Simulation summary

HSE06 run on As1 La2 O8 P1 (I-4), +2% [100] uniaxial strain, lateral dimensions fixed finished: computed E_g^dir = 6.427 eV, strain energy = 3.083 meV/atom, uniaxial stress (tension positive) = 4.162 GPa
DD-r2SCANH run on Br1 I1 O8 Rb2 (I-4m2) finished: computed E_g^dir = 7.106 eV
PBEsol0 run on F1 Na1 O2 Se1 (P21/m) finished: computed E_g^dir = 6.353 eV
revPBE0 run on Ag2 Ba1 O3 Se1 Si1 (Cmm2), -2% (100) biaxial strain finished: computed E_g^dir = 2.626 eV
r2SCAN+D3(BJ) run on HfS3 (P21/m), -3% uniaxial strain along [100] finished: computed E_g^dir = 1.500 eV [experiment: HfS3 (monoclinic ZrSe3-type, P21/m): smallest direct gap 2.3 eV (nanostructure, UV-vis-NIR absorption)]
MN12-SX run on VNbO5 (P4/nmm), +1.5% uniaxial strain along [100], other dimensions held finished: computed E_g^dir = 3.053 eV
HSE06 run on Mg1 Pb3 S4 (Pmn21) finished: computed E_g^dir = 1.336 eV
HSE06+D3 run on As1 I1 Te1 (P3m1) finished: computed E_g^dir = 1.595 eV, Voigt–Reuss–Hill shear modulus = 14.73 GPa, polycrystalline Young's modulus (Hill) = 35.78 GPa, elastic stiffness constant C11 = 70.47 GPa, elastic stiffness constant C12 = 16.80 GPa, elastic stiffness constant C13 = 7.40 GPa
rev-vdW-DF2 run on Hf1 Mg2 N4 Zr1 (P2/m) finished: computed E_g^dir = 1.312 eV
HSE06 run on Pb3Be2S5 (C2/m) finished: computed E_g^dir = 1.504 eV
B1WC run on C6H4N2O (P21/c), pressure: 0.5 GPa finished: computed E_g^dir = 3.611 eV
HSE06 run on Al1 Ga1 O8 Sb2 (Cm) finished: computed E_g^dir = 3.809 eV
r2SCAN run on BaScAgSe3 (P21/m), -0.8% biaxial strain in the (001) plane finished: computed E_g^dir = 1.016 eV
HSE06+D3(BJ) run on C6H8Cl4Hg2N2 (P-1) finished: computed E_g^dir = 4.185 eV, reciprocal of the direction-averaged inverse hole effective mass = 1.373 m_0, Voigt–Reuss–Hill shear modulus = 5.50 GPa, polycrystalline Young's modulus (Hill) = 14.18 GPa, ν_H = 0.290
DD-RSH-CAM run on chalcopyrite CuBSe2 (I-42d), pressure: 12 GPa finished: computed E_g^dir = 2.277 eV
LDA run on ordered WSe0.25Te1.75 (Pm), uniaxial strain ∥ [100]: +1.6% finished: computed E_g^dir = 0.803 eV
WC run on kyanite (Al2SiO5) (P-1) finished: computed E_g^dir = 5.787 eV [experiment: band gap 9.4 eV (kyanite, 300 K, normal-incidence specular reflectance)]
HSE12s run on YAB (YAl3B4O12) finished: computed E_g^dir = 7.851 eV [experiment: optical gap 7.5 eV (ultraviolet transmission cutoff)]
GW (G0W0 from PBE) run on Al1 As1 Cs1 H1 (P3m1), +1.6% (0001) biaxial strain finished: computed E_g^dir = 2.506 eV
rev-vdW-DF2 run on 1T-stannic selenide finished: computed E_g^dir = 0.679 eV [experiment: smallest direct gap 1.62 eV (CdI2 type, single crystal, 300 K, forbidden direct transitions, optical absorption edge)]
evGW0@r2SCAN run on O1 Sr2 Te1 (P4/nmm) finished: computed E_g^dir = 3.493 eV, median optical excitation energy = 7.197 eV
LDA run on Ca3 Ga2 O6 (I4/mmm), uniaxial strain ∥ [100]: +2% finished: computed E_g^dir = 2.390 eV
HSE06 run on Cd2 O4 Pt1 (Cmmm), in the unit cell of Ca2PtO4 (remark: doubtful) finished: computed E_g^dir = 1.730 eV
HSE06 run on Ba2 Se3 Sr2 Te1 (Pmmm), biaxially strained by +2% in the (001) plane, cell otherwise fixed finished: computed E_g^dir = 2.740 eV, strain energy = 7.606 meV/atom, average in-plane normal stress (+ tensile, − compressive) = 1.663 GPa